Calculated properties

PBE run on GeSi3O8 (space group Pmmm), -1.5% uniaxial strain along [001] finished: calculated band gap = 4.09 eV
PBE+U run on Ba2FeO6W (space group I4/mmm) finished: total magnetic moment per atom = 0.00 μB/atom
PBEsol run on thortveitite-type O7V2Zn2, +1% biaxial strain in the (010) plane finished: length of lattice vector a = 6.502 Å, unit cell dimension b = 8.381 Å, c-axis lattice parameter = 5.033 Å, volumetric mass density = 4.304 g cm⁻³, mean NN distance = 1.767 Å, minimum distance from Zn to its nearest neighbors = 1.991 Å
PBE run on NiWO4 (space group P2/c) finished: atomic volume = 10.9 Å3/atom; vs observed: volume 10.65 Å³/atom (diffraction)